Simulation summary

According to GGA-PBEsol, Li2SnWO6 (P4/m) (at 2.5 GPa) has a CBM effective mass of 0.41 m_0. At the GGA-PBEsol level, La3Pt3Sb4 (I-43d) (on the lattice of La3Pt3Bi4) shows a DOS within ~0.4 eV of E_F of 0.814 states/eV per atom. According to PET-MAD-S 1.6 (machine-learned potential), Sc2InN3 (P-3m1) has a B_0 of 194 GPa. At the GGA-PBEsol level, Al4BN6Sc (No. 156) shows a calculated density of 3.314 g cm⁻³, an average nearest-neighbor distance of 1.824 Å, a lattice parameter a of 3.093 Å, a unit-cell edge length c of 14.99 Å and a Sc-site bond length averaged over the 4 nearest neighbours of 2.009 Å. At the GGA-PBEsol level, As4CdGeO2 (No. 187) shows a volume of 17.2 Å³/atom. At the GGA-PBEsol level, CdHgTe2 (No. 160) shows a lattice parameter a of 4.604 Å, a unit-cell edge length c of 45.01 Å, a calculated density of 6.851 g cm⁻³, an average nearest-neighbor distance of 2.815 Å, a smallest first-neighbour distance of mercury of 2.816 Å and a longest Hg–neighbour distance in the first coordination sphere of 2.825 Å. According to GGA-PBE, CoP3Y2 (No. 191) has a formation energy per atom of -0.93 eV per atom. At the r²SCAN level, LaNaO6Zr2 (No. 51) shows a lattice parameter a of 5.767 Å, a b lattice parameter of 8.154 Å, a unit-cell edge length c of 5.731 Å, a calculated density of 5.427 g cm⁻³, an average nearest-neighbor distance of 2.138 Å and a smallest first-neighbour distance of oxygen of 2.024 Å. At the HSE level, Ag3O4V (No. 2) (+3% biaxial strain parallel to (001)) shows a calculated E_g (direct) of 2.502 eV. According to PW91, 4H-Ge (No. 194) (-1% biaxial strain parallel to (0001)) has a strain energy of 2.266 meV atom⁻¹ and a half-trace of the in-plane stress tensor (compression negative) of -1.504 GPa. According to PET-OMat-S (machine-learned potential), Al4Ir3Rh (No. 229) has a B_0 of 218 GPa. At the SevenNet-0 (machine-learned potential) level, GaO3Sc (No. 155) shows a C44 of 70.80 GPa, a VRH Poisson's ratio of 0.323, a longitudinal sound speed in the polycrystalline material of 7.710 km/s, an isotropic aggregate V_S of 3.944 km/s and a θ_D from elastic constants of 591.5 K. According to GGA-PBE, Br3Cs4PSn (No. 187) (in the unit cell of Cs4SnPI3) has an average nearest-neighbor distance of 3.513 Å and a Br-site bond length averaged over the 6 nearest neighbours of 3.950 Å. At the GGA-PBEsol level, OSZr (No. 119) (remark: doubtful: the gap is so narrow that the bands may be inverted) shows a m_h* (harmonic average over directions) of 0.790 m_0. At the revPBE level, HfMoO8TiW (No. 47) shows a spin polarization near the Fermi level of 38.49 % and a largest atomic spin magnetic moment of 1.432 Bohr magnetons. As measured, unstrained HfO2 (Pbca) has a volume of 11.04 Å³/atom (diffraction). At the CHGNet 0.3.0 (machine-learned potential) level, orthorhombic-I HfO2 (+1.6% biaxial strain parallel to (001)) shows a volume of 11.9 Å³/atom.